| Compound | Symmetry | Method | Remark | Computed band gap [eV] | experiment |
|---|---|---|---|---|---|
| Ac$_{3}$K$_{3}$NpS$_{8}$ | R$\bar{3}$m | r2SCAN+rVV10 | - | 1.5 | - |
| Ho$_{2}$K$_{3}$PmSe$_{6}$ | C2/m | hybrid DFT (HSE06) | 4f levels left out | 2.7 | - |
| FeMo6Se8 | P1 | hybrid DFT (HSE06) | - | 0.4 | - |
| C$_{18}$H$_{12}$Lu$_{2}$O$_{14}$ | P$\bar{1}$ | hybrid DFT (HSE06) | - | 4.3 | - |
| CoNi3Rh3 | P63/m | hybrid DFT (HSE06) | - | 0.0 | - |
| BaO$_{3}$Sb | C2/m | DFT (r2SCAN) | - | 1.0 | BaO3Sb (breathing-distorted cubic perovskite, Fm-3m): smallest direct gap 2.54 eV (powder, 300 K, diffuse reflectance spectroscopy) |
| Li2Ag4P6O18·2H2O | P-1 | hybrid DFT (HSE06) | - | 4.3 | - |
| CsUO3Br | P21/m | hybrid DFT (HSE06) | - | 3.6 | - |